DFT results

DSH run on H₃SBr (space group R3m), neutral vacancy on the sulfur sublattice (VS), periodic cell with 35 atoms finished: calculated largest Eg near the Fermi energy = 6.417 eV, calculated HOMO-LUMO energy gap ΔEHL = 6.417 eV
DFT-r2SCAN run on AgMgCl₃ (space group P2₁/m) finished: calculated largest Eg near the Fermi energy = 3.443 eV, calculated HOMO-LUMO energy gap ΔEHL = 3.443 eV
r2SCAN+D3(BJ)+SOC run on Zr₂Br₃Cl₃ (space group P6̄2m), neutral vacancy on the zirconium sublattice (VZr), periodic cell with 24 atoms finished: calculated largest Eg near the Fermi energy = 1.310 eV, calculated HOMO-LUMO energy gap ΔEHL = 1.310 eV
OFR2 run on Zn₂HgSe₃ (space group Cc), cadmium incorporated on the mercury sublattice (CdHg), sublattice concentration 1/6 finished: calculated largest Eg near the Fermi energy = 0.628 eV, calculated HOMO-LUMO energy gap ΔEHL = 0.628 eV
B3LYP run on Zr2Sn2S7Se (space group Pm) finished: calculated largest Eg near the Fermi energy = 1.121 eV, calculated HOMO-LUMO energy gap ΔEHL = 1.121 eV
optB88-vdW run on Sc₂C₃N₆ (space group C2/m), neutral vacancy on the carbon sublattice (VC) (site 1 of 2), periodic cell with 33 atoms finished: calculated largest Eg near the Fermi energy = 1.577 eV, calculated HOMO-LUMO energy gap ΔEHL = 0.061 eV
SOGGA11-X run on Al₁₀PbGa₁₄N₂₅ (space group P1) finished: calculated largest Eg near the Fermi energy = 2.500 eV, calculated HOMO-LUMO energy gap ΔEHL = 2.355 eV, maximum local spin moment = 0.178 μB
DD-r2SCANH run on chalcopyrite copper indium telluride finished: calculated largest Eg near the Fermi energy = 0.894 eV, calculated HOMO-LUMO energy gap ΔEHL = 0.894 eV; vs lab value: band gap 1.06 eV
evGW0@PBEsol run on CaZrGeO5 (space group P-1) finished: calculated largest Eg near the Fermi energy = 6.221 eV, calculated HOMO-LUMO energy gap ΔEHL = 6.221 eV
DFT-HSE06 run on Th₂N₂Se (space group P3̄m1), antimony incorporated on the selenium sublattice (SbSe), sublattice concentration 1/6 (remark: doubtful: a hybrid seldom loses a moment, so this one has probably kept a false state from its start) finished: calculated largest Eg near the Fermi energy = 1.474 eV, calculated HOMO-LUMO energy gap ΔEHL = 0.000 eV, total spin magnetic moment of the cell = 0.000 μB, maximum local spin moment = 0.000 μB
r2SCAN0 run on NbAs2 (space group C2/m), Fe substituting for As (8-fold site), 1 in 24 (remark: doubtful) finished: calculated largest Eg near the Fermi energy = 0.660 eV, calculated HOMO-LUMO energy gap ΔEHL = 0.660 eV; vs lab value: undoped NbAs2 (C2/m): band gap 0 eV (a metal, no gap)
LC-ωPBE run on SnGe₁₀Si (space group P3m1) finished: calculated largest Eg near the Fermi energy = 4.303 eV, calculated HOMO-LUMO energy gap ΔEHL = 4.303 eV
PBE0 run on SnCdKCs (space group Amm2), neutral vacancy on the potassium sublattice (VK), periodic cell with 32 atoms (remark: doubtful) finished: calculated largest Eg near the Fermi energy = 0.660 eV, calculated HOMO-LUMO energy gap ΔEHL = 0.660 eV
SOGGA run on Zn₃Cd₂Mg₃S₈ (space group Pm) finished: calculated largest Eg near the Fermi energy = 1.725 eV, calculated HOMO-LUMO energy gap ΔEHL = 1.725 eV
DFT-HSE06 run on AgHgPS4 (space group Pc), neutral P vacancy, 28-atom cell finished: calculated largest Eg near the Fermi energy = 1.835 eV, calculated HOMO-LUMO energy gap ΔEHL = 0.000 eV; vs lab value: undoped AgHgPS4 (Pc): band gap 2.63 eV (optical band gap)
DFT-HSE06 run on AuRbCsCl (space group R3m), barium incorporated on the rubidium sublattice (BaRb), sublattice concentration 1/7 finished: calculated largest Eg near the Fermi energy = 3.212 eV, calculated HOMO-LUMO energy gap ΔEHL = 0.000 eV
DFT-HSE06 run on Sb₂S₃ (antimony sulfide), neutral vacancy on the sulfur sublattice (VS) (site 2 of 3) in a sheet, periodic cell with 30 atoms finished: calculated largest Eg near the Fermi energy = 1.289 eV, calculated HOMO-LUMO energy gap ΔEHL = 1.289 eV
HISS run on Al₂Sc₃YN₆ (space group C2/m) finished: calculated largest Eg near the Fermi energy = 2.015 eV, calculated HOMO-LUMO energy gap ΔEHL = 2.015 eV
r2SCAN+rVV10 run on SnHgAg₂S₂Se₂ (space group Fmm2), bismuth incorporated on the tin sublattice (BiSn), sublattice concentration 1/4 finished: calculated largest Eg near the Fermi energy = 0.229 eV, calculated HOMO-LUMO energy gap ΔEHL = 0.000 eV
DFT (LDA) run on Zn8SSe4Te3 (space group Pm), neutral Te vacancy (site 2 of 3), 32-atom cell finished: calculated largest Eg near the Fermi energy = 0.409 eV, calculated HOMO-LUMO energy gap ΔEHL = 0.409 eV
DFT-HSE06 run on Cu2CdGeS3Se (space group Cm), Bi substituting for Cd, 1 in 4 finished: calculated largest Eg near the Fermi energy = 1.134 eV, calculated HOMO-LUMO energy gap ΔEHL = 0.000 eV
B1WC run on LiLa2FeO6 (space group R-3), Lu substituting for La, 1 in 8 (remark: not the ground state) finished: calculated largest Eg near the Fermi energy = 2.172 eV, calculated HOMO-LUMO energy gap ΔEHL = 2.172 eV, total spin magnetic moment of the cell = 12 μB, maximum local spin moment = 2.562 μB
DFT-PBEsol run on In₃BiSe₆ (space group P2₁/m), lead incorporated on the indium sublattice (PbIn) (site 2 of 3), sublattice concentration 1/12 finished: calculated largest Eg near the Fermi energy = 0.446 eV, calculated HOMO-LUMO energy gap ΔEHL = 0.000 eV
DD-RSH-CAM run on AuH3K (space group I4/mmm), substitutional Rb on the K site, 1/8 substitution finished: calculated largest Eg near the Fermi energy = 2.836 eV, calculated HOMO-LUMO energy gap ΔEHL = 2.836 eV